Simulation summary

When orthorhombic Si3C4 (Pna21) is calculated with DFT-HSE06, the calculated least direct gap is 1.66 eV.
We ran DFT-HSE06 on SrTiN2 (P4/nmm) and found that its calculated least direct gap is 1.96 eV. In the lab, SrTiN2 (P4/nmm) shows a band gap of 1.63 eV (polycrystal, optical absorption edge).
We ran DFT-r2SCAN on rhombohedral MgPdO3 (R-3) and found that its calculated least direct gap is 2.11 eV.
We ran r²SCAN+U on Cu2PtO3 (Cccm) and found that its calculated least direct gap is 1.48 eV.
We ran DFT-HSE06 on orthorhombic LaTcO5 (Cmcm) and found that its calculated least direct gap is 3.08 eV and its calculated band gap with spin-orbit coupling is 2.96 eV.
We ran DFT-HSE06 on Ba2CeO4 (P-62m) and found that its calculated least direct gap is 3.94 eV.
We ran DFT-HSE06 on monoclinic BaLaLuTiO6 (Pc) and found that its calculated least direct gap is 4.63 eV.
We ran DFT-HSE06 on Ga4SnO8 (C2/m) and found that its calculated least direct gap is 4.10 eV, its density is 5.81 g/cm³ and its energy above competing phases is 2 meV/atom.
We ran DFT-HSE06 on rhombohedral SrW6Br6Cl8 (R-3) and found that its calculated least direct gap is 4.30 eV and its calculated band gap with spin-orbit coupling is 4.08 eV.
When CsHTe (P4/nmm) is calculated with DFT-HSE06, the calculated least direct gap is 2.79 eV, the calculated band gap with spin-orbit coupling is 2.47 eV, the density is 4.00 g/cm³ and the energy above competing phases is 61 meV/atom.
We ran DFT-HSE06 on monoclinic Au2In2Mo9Se11 (C2/c) and found that its calculated least direct gap is 1.36 eV, its density is 7.54 g/cm³ and its energy above competing phases is 54 meV/atom.
When orthorhombic Be2BAsSe2 (Cmc21) is calculated with DFT-HSE06, the calculated least direct gap is 3.13 eV, the calculated band gap with spin-orbit coupling is 2.49 eV, the density is 4.56 g/cm³ and the energy above competing phases is 168 meV/atom.
When tetragonal Au2InGaTe4 (I-4) is calculated with DFT-HSE06, the calculated least direct gap is 1.61 eV.
We ran DFT-HSE06 on BF3 (Pm-3m) and found that its calculated least direct gap is 9.13 eV.
We ran DFT-HSE06 on triclinic V3SbO10 (P1) and found that its calculated least direct gap is 3.47 eV.
We ran r²SCAN+rVV10 on rhombohedral ZnAlAsTe (R3m) and found that its calculated least direct gap is 1.61 eV.
When tetragonal OsBeGe (P4/nmm) is calculated with DFT-HSE06, the calculated least direct gap is 0.94 eV and the calculated band gap with spin-orbit coupling is 0.50 eV.
When orthorhombic OF2 (Imm2) is calculated with DFT-HSE06, the calculated least direct gap is 5.11 eV.
We ran DFT-HSE06 on Sn2OF2 (C2/m) and found that its calculated least direct gap is 3.71 eV, its density is 4.80 g/cm³ and its energy above competing phases is 9 meV/atom. Experiment gives it a density of 5.11 g/cm³ (single crystal, measured density).
We ran DFT-HSE06 on orthorhombic CsRb4Li4Mg6H7F14 (Cmmm) and found that its calculated least direct gap is 6.41 eV and its calculated band gap with spin-orbit coupling is 6.32 eV.
We ran DFT-HSE06 on orthorhombic CrZrV2O6 (Ibca) and found that its calculated least direct gap is 1.21 eV.
When rhombohedral Li6TaSe4Br3 (R3) is calculated with DFT-HSE06, the calculated least direct gap is 3.68 eV.
We ran DFT-HSE06 on AgGaSi2As2P2 (C2) and found that its calculated least direct gap is 1.26 eV and its calculated band gap with spin-orbit coupling is 1.20 eV.
We ran PBE0 on cubic BeCl2 (Pa-3) and found that its calculated least direct gap is 8.75 eV, its density is 1.83 g/cm³ and its energy above competing phases is 22 meV/atom. As measured, BeCl2 (α' (metastable, orthorhombic body-centred, SiS2 type), Ibam) has a density of 1.899 g/cm³.
When wolframite-type GaNbO4 is calculated with DFT-HSE06, the calculated least direct gap is 4.89 eV, the density is 5.94 g/cm³ and the energy above competing phases is 23 meV/atom.
We ran DFT-r2SCAN on tetragonal ZnGa2SnN4 (P-42m) and found that its calculated least direct gap is 1.03 eV.
When Cu6Cd3Sb4S12 (R3) is calculated with DFT-HSE06, the calculated least direct gap is 1.57 eV, the density is 4.78 g/cm³ and the energy above competing phases is 8 meV/atom.
When SrSi(BO3)2 (R-3) is calculated with DFT-HSE06, the calculated least direct gap is 7.70 eV.
We ran HSEsol on tetragonal BeHgSi2As4 (I-4) and found that its calculated least direct gap is 1.81 eV, its calculated band gap with spin-orbit coupling is 1.48 eV, its density is 5.64 g/cm³ and its energy above competing phases is 34 meV/atom.
When tetragonal ScHfPt2SnBi (P-4m2) is calculated with DFT-HSE06, the calculated least direct gap is 1.01 eV.
We ran r²SCAN+U on tetragonal YNi2InO7 (P4122) and found that its calculated least direct gap is 1.08 eV.
When CrRh3O6 (R-3) is calculated with DFT-HSE06, the calculated least direct gap is 3.01 eV.